DFT results

Mg$_6$SrAs$_2$ in P4/mmm, at p = 3 GPa by OFR2 (remark: doubtful) → DOS within ~0.2 eV of E$_F$ 0.415 states/eV per atom
Ag$_3$RbF$_6$ in Cmmm by SOGGA → DOS within ~0.2 eV of E$_F$ 0.413 states/eV per atom
Au3Ag in I4/mmm by vdW-DF → DOS within ~0.2 eV of E$_F$ 0.284 states/eV per atom, ⟨v$_F$⟩ 12.43 10⁵ m/s, Hill shear modulus 22.78 GPa, Young's modulus E in the Hill approximation 63.66 GPa, c$_{11}$ 119.6 GPa, c$_{12}$ 94.52 GPa
Ni$_5$TiAs in P4/mmm by MS2 → DOS within ~0.2 eV of E$_F$ 0.449 states/eV per atom
NiTiGe in P-62m, at p = 10 GPa by DFT (PBEsol) → DOS within ~0.2 eV of E$_F$ 0.637 states/eV per atom
Cu$_5$AgNi$_2$ in C2/m, +1% biaxial strain parallel to (010) by r2SCAN meta-GGA → DOS within ~0.2 eV of E$_F$ 0.470 states/eV per atom, degree of spin polarisation around E$_F$ -25.52 %, largest on-site spin moment 0.450 μB
FeTi$_3$Hf$_2$ in R-3m by DFT (PBEsol) → DOS within ~0.2 eV of E$_F$ 1.028 states/eV per atom
Sn$_2$Si$_2$CGe$_3$ in Cmm2 by SCAN → DOS within ~0.2 eV of E$_F$ 0.123 states/eV per atom
B2 PtTi in Pm-3m by r2SCAN meta-GGA → DOS within ~0.2 eV of E$_F$ 1.279 states/eV per atom, ⟨v$_F$⟩ 4.179 10⁵ m/s
Pt3In in I4/mmm by DFT (PBEsol) → DOS within ~0.2 eV of E$_F$ 0.886 states/eV per atom, ⟨v$_F$⟩ 3.375 10⁵ m/s
AgAuTi$_2$ in Pmm2 by r2SCAN meta-GGA → DOS within ~0.2 eV of E$_F$ 0.760 states/eV per atom, ⟨v$_F$⟩ 3.632 10⁵ m/s, degree of spin polarisation around E$_F$ 2.72 %, largest on-site spin moment 0.940 μB, total energy with respect to the Pmma structure 46.25 meV atom⁻¹
NbMoC2 in P-6m2 by v2-sregTM → DOS within ~0.2 eV of E$_F$ 0.525 states/eV per atom, ⟨v$_F$⟩ 3.494 10⁵ m/s
Sn$_4$AuNi$_2$ in R-3m, at p = 4 GPa by N12 → DOS within ~0.2 eV of E$_F$ 0.360 states/eV per atom
Hg$_2$PdNi in P4/mmm by r2SCAN meta-GGA → DOS within ~0.2 eV of E$_F$ 0.375 states/eV per atom
Cu$_3$Ti$_4$Nb$_2$ in P-3m1 by DFT (PBEsol) → DOS within ~0.2 eV of E$_F$ 0.908 states/eV per atom
AlFe$_2$B$_2$ MAB phase by HSE06 hybrid DFT → DOS within ~0.2 eV of E$_F$ 0.105 states/eV per atom, degree of spin polarisation around E$_F$ 53.10 %, largest on-site spin moment 1.697 μB; vs expt.: ordered moment 1.4 μB (orthorhombic AlFe2B2 type, for Fe, neutron powder diffraction)